First-principles data

We ran SG4 on BC8 elemental silicon (remark: doubtful: differences from other cells or methods may come from unequal k-meshes, smearings or other settings; without LO-TO splitting) and found that its highest phonon wavenumber at q = 0 (without LO–TO splitting) is 480 cm-1. In experiments on Si (diamond cubic, Fd-3m), the highest zone-centre phonon is 520 cm⁻¹ (single crystal, micro-Raman). When Cd5Se3Te2 (space group Imm2, No. 44) (fixed Hg5Se3Te2 cell) is calculated with SevenNet-0+D3(BJ) (machine-learned potential) (remark: without LO-TO splitting), the highest phonon wavenumber at q = 0 (without LO–TO splitting) is 172 cm-1. We ran DFT-r2SCAN on Ga5NAs4 (space group I-4m2, No. 119) (remark: without LO-TO splitting) and found that its highest phonon wavenumber at q = 0 (without LO–TO splitting) is 431 cm-1. When HgZn4SeTe4 (space group Cm, No. 8) is calculated with PET-OMAD-S (machine-learned potential) (remark: without LO-TO splitting), the highest phonon wavenumber at q = 0 (without LO–TO splitting) is 207 cm-1. When GaAl2As2Sb (space group Pm, No. 6) is calculated with DFT-r2SCAN (remark: without LO-TO splitting), the highest phonon wavenumber at q = 0 (without LO–TO splitting) is 365 cm-1. We ran DFT-r2SCAN on Pb3SnSe3Te (space group R3m) (-1% biaxial strain in the (0001) plane) (remark: without LO-TO splitting) and found that its highest phonon wavenumber at q = 0 (without LO–TO splitting) is 154 cm-1. We ran DFT (LDA) on Ge2SeTe (space group R3m) (-1.5% uniaxial strain along [1-100]) (remark: without LO-TO splitting) and found that its highest phonon wavenumber at q = 0 (without LO–TO splitting) is 215 cm-1. When RbAg2RhF6 (space group R-3, No. 148) is calculated with DFT-PBEsol (remark: without LO-TO splitting), the highest phonon wavenumber at q = 0 (without LO–TO splitting) is 501 cm-1. When Cs4AuCuAs2 (space group C2/m, No. 12) (under 2 GPa pressure) is calculated with DFT-r2SCAN (remark: without LO-TO splitting), the highest phonon wavenumber at q = 0 (without LO–TO splitting) is 276 cm-1. When diindium selenide (In2Se) (space group P-3m1, No. 164) is calculated with vdW-DF3-opt1 (remark: without LO-TO splitting), the highest phonon wavenumber at q = 0 (without LO–TO splitting) is 124 cm-1. We ran DFT-r2SCAN on MnP-type tungsten monophosphide (space group Pnma, No. 62) (+2% (010) biaxial strain) (remark: without LO-TO splitting) and found that its highest phonon wavenumber at q = 0 (without LO–TO splitting) is 402 cm-1. We ran DFT-HSE06 on Ba2LaRuO6 (space group P-1) (at 8 GPa) (remark: not the ground state; without LO-TO splitting) and found that its highest phonon wavenumber at q = 0 (without LO–TO splitting) is 808 cm-1.